First-principles data

compound & symmetry & system & theory & remark & result & lab value \\
\hline
HgBrI & P-4m2 & - & LDA & - & hole effective mass (harmonic mean over directions) 0.455 m_e & - \\
NiCrO4 & Cmcm & - & r2SCAN & - & computed bandgap 1.1 eV & - \\
yttrium monotelluride (YTe) & P6₃/mmc & - & PBE & - & cell length a 4.242 Å; unit cell dimension c 7.617 Å; mass per unit volume 6.057 g/cc; mean nearest-neighbor separation 3.102 Å & - \\
ZrTi3Si4 & Pm & - & PET-MAD-S 1.6 (machine-learned potential) & - & atomic volume 16 Å³/atom & - \\
SnGe₂SeTe₂ & Cm & - & PBE & - & enthalpy of formation -0.2 eV atom⁻¹ & - \\
Zr₄HfO₁₀ & R-3m & - & SevenNet-l3i5 (machine-learned potential) & - & atomic volume 11 Å³/atom & - \\
α-PbO2-type titanium(IV) oxide & - & [010] axis strained uniaxially by -1% & PET-MAD-S 1.6 (machine-learned potential) & - & energy difference ΔE with respect to the unstrained lattice 0.707 meV atom⁻¹; uniaxial stress (+ tensile, − compressive) -2.185 GPa & - \\
Ga₅AlN₄P₂ & Cm & +1% (001) biaxial strain & PBE & - & atomic volume 14 Å³/atom & - \\
CsLaNi₄As₄ & C2/m & - & MACE-MPA-0 (machine-learned potential) & - & bulk modulus 66 GPa & - \\
AlGa₃B₄N₄P₄ & P-6m2 & - & PBE+D3(BJ) & - & mass per unit volume 3.250 g/cc; mean nearest-neighbor separation 1.834 Å; cell length a 6.377 Å; unit cell dimension c 6.663 Å; mean distance between the phosphorus site and the 3 closest atoms 1.841 Å & - \\
Mg2SSe & P3m1 & - & PBE+D3(BJ) & - & computed direct band gap 2.934 eV & - \\
In₃Ge & Fm-3m & - & LDA & - & atomic volume 23 Å³/atom & - \\
PtS2 & - & sheet & PBEsol & - & EA 4.6 eV & - \\
BaNi5As3 & Cmcm & - & PBE & - & cell length a 3.806 Å; cell length b 12.33 Å; unit cell dimension c 12.08 Å & - \\
Sb₂Ge₂S₅ & - & two-dimensional crystal & PBE & - & mean nearest-neighbor separation 2.698 Å; thickness t measured between outermost atomic centres 12.80 Å; cell length a 3.888 Å; mean distance between the antimony site and the 6 closest atoms 2.788 Å & - \\
Si₂As₂O & Cmc2₁ & - & PBE & - & lowest zone-center optical phonon frequency (negative if imaginary) 72.87 1/cm; mean electronic dielectric constant ε∞ 8.576; long-wavelength refractive index n∞ averaged over polarisation directions 2.929 & - \\
AlB2-type hafnium diboride & - & [0001] axis strained uniaxially by +1.6% & MACE-MPA-0 (machine-learned potential) & - & atomic volume 10 Å³/atom & unstrained HfB2 (P6/mmm): volume = 9.90 Å³/atom (diffraction) \\
TiVCN & R3m & on the lattice of TiNbCN & PBE & - & DOS near EF (about ±0.2 eV) 0.493 states/eV per atom; avg. Fermi velocity vF 3.737 10⁵ m/s & - \\
SrTi₂HfO₆ & P4/mmm & - & LDA & doubtful: it includes the strain energy of another functional's geometry & enthalpy of formation -3.2 eV atom⁻¹ & - \\
Co2Ge & Pnma & -1% biaxial strain in the (010) plane & PET-OMat-S (machine-learned potential) & - & energy difference ΔE with respect to the unstrained lattice 2.049 meV atom⁻¹; average in-plane stress (tensile positive) -2.901 GPa & - \\
RuCoNiSi₆ & Imm2 & -0.5% (001) biaxial strain & PET-OMat-S (machine-learned potential) & - & energy difference ΔE with respect to the unstrained lattice 0.506 meV atom⁻¹; average in-plane stress (tensile positive) -1.152 GPa & - \\
WMoN2 & P3m1 & -2% biaxial strain in the (0001) plane & SevenNet-0 (machine-learned potential) & - & energy difference ΔE with respect to the unstrained lattice 18.42 meV atom⁻¹; average in-plane stress (tensile positive) -14.89 GPa & - \\
AsSbSTe₂ & - & two-dimensional crystal, strained +3.2% along both in-plane axes & RPBE & - & computed direct band gap 0.908 eV & - \\
CdSn₃S₂Se₂ & R-3m & under biaxial strain of +1% in the (0001) plane, other dimensions fixed & SCAN & doubtful: the gap is so narrow that the bands may be crossed or inverted & computed bandgap 0.1 eV & - \\
dibarium nitride (Ba₂N) & R-3m & - & PET-MAD-S 1.6 (machine-learned potential) & - & atomic volume 34 Å³/atom & volume = 35.03 Å³/atom (293 K, diffraction) \\
R8 Si & R-3 & - & PBEsol & doubtful: it includes the strain energy of another functional's geometry & energy with respect to the hexagonal diamond structure 106.6 meV atom⁻¹ & - \\
Nb₃VO₈ & P2/m & -1.5% (001) biaxial strain & SevenNet-0 (machine-learned potential) & - & atomic volume 12 Å³/atom & - \\
WTi3O8 & C222 & -1.5% biaxial strain in the (010) plane & PBEsol & doubtful: the average over energy may be far from the value at the Fermi level itself, and can even change the other way & DOS near EF (about ±0.4 eV) 0.508 states/eV per atom; DOS spin polarization near EF 42.87 % & - \\
TaFePtNi & P4mm & - & LAK & - & DOS near EF (about ±0.2 eV) 0.792 states/eV per atom; avg. Fermi velocity vF 3.718 10⁵ m/s; DOS spin polarization near EF -38.00 %; largest local spin magnetic moment μ_spin 3.312 μB & - \\
ZrCrN₂ & P-6m2 & - & PBE & - & DOS near EF (about ±0.2 eV) 0.452 states/eV per atom; largest local spin magnetic moment μ_spin 2.089 μB & - \\
IrPt₃Si₄ & Pm & - & PBE & - & bulk modulus 190 GPa & - \\
TaNbN₂ & Pm & [100] axis strained uniaxially by +2% & r²SCAN+rVV10 & - & computed bandgap 0.0 eV & - \\